Formula	Symmetry	System	Theory	Remark	Result	experiment
NiAs-type CoSb(11-20) surface	-	9.6 Å thick film	r2SCAN	-	WF 4.83 eV	-
cubic InCuPtMg(110) surface	F-43m	11.2 Å thick film	HSE06	-	WF 4.19 eV	-
trigonal Ti2HfTe6	P-31m	atomically thin sheet, 2 layers thick	rev-vdW-DF2	doubtful	WF 4.95 eV	-
Pb2Ti4O9F2	C2/m	-	HSE06	-	calculated largest gap near EF 3.743 eV; calculated occupied-unoccupied gap 3.743 eV	band gap = 3.0 eV (powder, UV-visible diffuse reflectance)
rhombohedral Zn7S4Se3	R3	-	r2SCAN	-	a-axis lattice constant 10.30 angstrom; length of lattice vector c 9.538 angstrom	-
NiAs-type AlP	P63/mmc	Ir substituting for Al, 2.78% Ir	HISS	doubtful	near-Fermi-level density of states (DOS, window half-width ≈ 0.4 eV) 0.101 states/eV per atom	-
trigonal Zn2BaSb2(10-11) surface	P-3m1	10.5 Å thick film	HSE12s	-	calculated bandgap energy 0.78 eV	-
orthorhombic CuBSSe	I2_12_12_1	aluminum at the boron position (AlB), 1-in-10 replacement	TM	doubtful: it includes the strain energy of another functional's geometry	substitutional energy -1.39 eV	-
Y2Sb	I4/mmm	(100) surface, 6.6 Å film	PBEsol	-	γ_surf 1.04 J/m^2	-
monoclinic CuSbS2(110) surface	C2/c	9.8 Å thick film	SOGGA	-	E_vac − E_VBM 4.70 eV	CuSbS2 (Pnma): ionisation energy = 4.98 eV (thermally treated, after in vacuo surface cleaning, residual Na and oxide, XPS)
hexagonal GeI2	P6_3mc	-	LDA	-	atomic volume 33.1 Å³/atom	GeI2 (P-6m2): volume = 32.94 Å³/atom (diffraction)
trigonal W2NbS3Se3	P3m1	neutral tungsten vacancy (VW) (site 2 of 2), 36 atoms/cell	r2SCAN+SOC	doubtful: the cells may differ in a second way, such as a distortion that only some of them made, so their differences needn't come from the stated change	near-Fermi-level density of states (DOS, window half-width ≈ 0.4 eV) 0.434 states/eV per atom	-
AlBAs2	P-4m2	(100) surface, 16.4 Å film	r2SCAN+D3(BJ)-ATM	-	E_vac − E_VBM 4.83 eV	-
monoclinic Al2In5P4Sb3	Cm	neutral aluminum self-interstitial (Al_i), 42-atom supercell, referenced to the pure elements	HSE06	doubtful: it includes the strain energy of another functional's geometry	defect formation enthalpy ΔHf 2.49 eV	-
triclinic Al11Re4	P-1	neutral interstitial carbon (C_i), supercell of 30 atoms, under rhenium-rich conditions	MACE-MPA-0 (machine-learned potential)	-	defect formation enthalpy ΔHf 1.27 eV	-
tetragonal Co2BaGe2	I4/mmm	-	PBEsol+SOC	-	near-Fermi-level density of states (DOS, window half-width ≈ 0.2 eV) 0.398 states/eV per atom	-
orthorhombic CuNi3(100) surface	Imm2	7.4 Å thick film	mTASK	-	calculated bandgap energy 0.00 eV	-
orthorhombic Cu5Pd3	Cmmm	-	r2SCAN	-	near-Fermi-level density of states (DOS, window half-width ≈ 0.4 eV) 0.454 states/eV per atom	-
hexagonal W3P2N	P-62c	-	PBEsol	-	calculated bandgap energy 0.00 eV	-
orthorhombic Ga5In2As6Sb	Imm2	neutral arsenic vacancy (VAs) (site 6 of 6), 28-atom supercell, referenced to the pure elements	SevenNet-l3i5 (machine-learned potential)	-	defect formation enthalpy ΔHf 2.31 eV	-
trigonal In2Ti6N	P-3m1	neutral interstitial oxygen (O_i), 27 atoms/cell	PBEsol	-	near-Fermi-level density of states (DOS, window half-width ≈ 0.4 eV) 1.043 states/eV per atom	-
Ba2SrCaTe4	P2/m	-	r2SCANh	-	atomic volume 39.4 Å³/atom	-
monoclinic Ta2FeS6	C2/m	neutral tantalum vacancy (VTa), 27 atoms/cell	rVV10	-	near-Fermi-level density of states (DOS, window half-width ≈ 0.4 eV) 0.362 states/eV per atom; spin polarization around the Fermi energy -44.41 %; net spin magnetic moment per cell 6.903 μB; maximum atom-resolved spin moment 2.127 μB	-
FeNi3B2	C2	-	PBEsol	-	a-axis lattice constant 6.490 angstrom; b-axis lattice constant 4.935 angstrom; length of lattice vector c 6.500 angstrom	-
Sn3Pr	-	(111) slab, ~8 Å thick	PBEsol	-	calculated bandgap energy 0.00 eV	-
cubic Sc4C3	I-43d	germanium at the carbon position (GeC), 1-in-12 replacement	MACE-MPA-0 (machine-learned potential)	-	substitutional energy 0.77 eV	-
trigonal Ga2Co2Ge	P-3m1	thallium at the gallium position (TlGa), 1-in-12 replacement	r2SCAN+rVV10+SOC	doubtful: it includes the strain energy of another functional's geometry	substitutional energy 1.69 eV	-
orthorhombic RhScSi3(100) surface	Cmmm	7.8 Å thick film	r2SCAN	-	near-Fermi-level density of states (DOS, window half-width ≈ 0.2 eV) 0.457 states/eV per atom	-
tetragonal NiPtW6	P4/mmm	lithium at the nickel position (LiNi), 1-in-4 replacement	PBEsol	-	near-Fermi-level density of states (DOS, window half-width ≈ 0.4 eV) 0.749 states/eV per atom	-
orthorhombic Mo2Si3C5(010) surface	Imm2	15.3 Å thick film	HSE12s	-	near-Fermi-level density of states (DOS, window half-width ≈ 0.2 eV) 0.267 states/eV per atom	-
VWGe4	P4/mmm	-	SevenNet-l3i5 (machine-learned potential)	-	arithmetic mean of the Voigt and Reuss shear moduli 56.32 GPa; Young's modulus (Voigt–Reuss–Hill average) 148.7 GPa; elastic stiffness coefficient c11 206.5 GPa; elastic stiffness coefficient c12 165.4 GPa; elastic stiffness coefficient c13 74.89 GPa; elastic stiffness coefficient c33 208.9 GPa	-
tetragonal Ga2ZnCu9	P4/mmm	neutral interstitial hydrogen (H_i), 48-atom supercell, referenced to the pure elements	PBEsol	-	defect formation enthalpy ΔHf 0.38 eV	-